| Formula | Space group | Case | Method | Remark | Theoretical VBM–CBM gap [eV] | expt. |
|---|---|---|---|---|---|---|
| hcp elemental cadmium | - | no spin | r²SCAN | - | 0.0 | Cd (P63/mmc): band gap = 0 eV (a metal, no gap) |
| ZrO2 | P42/nmc | - | HSE06 | - | 5.7 | band gap = 5.8 eV (tetragonal) |
| TmSb₁₅Br₄₈ | Cm | - | HSE06+D3 | 4f levels left out | 3.5 | - |
| Ag18Bi5RhSe18 | P1 | - | HSEsol | - | 1.0 | - |
| Hf2OsRh | Fm-3m | - | r²SCAN | - | 0.0 | - |
| Rh₂WO₆ | P4₂/mnm | - | HSE06 | - | 1.2 | - |
| Tl2PbBe2F8 | R-3m | - | HSE06 | - | 5.7 | - |
| V2Si | I4/mcm | - | r²SCAN | - | 0.0 | - |
| CrBrCl₂ | C2/m | - | HSE06 | - | 3.3 | - |
| Mg₂In₆Sn | Fmmm | - | r2SCAN+rVV10 | - | 0.0 | - |
| α-gallium sesquioxide | R3̄c | - | G0W0 with spin-orbit coupling | - | 5.2 | band gap = 5.1 eV (α, corundum) |
| CuPdSe2 | C2/m | - | HSE06 | - | 0.0 | - |
| K₂(NO₂)(NO₃) | Cm | - | HSE06 | - | 4.5 | - |
| HgCTe | Cmcm | no spin | r2SCAN+rVV10 | - | 0.0 | - |
| Cd₂Zn₂Te₃Se | C2 | - | DD-r2SCANH with spin-orbit coupling | - | 1.8 | - |
| Hf₂Ru₃Sb₂ | R3m | - | HSE06 | - | 1.1 | - |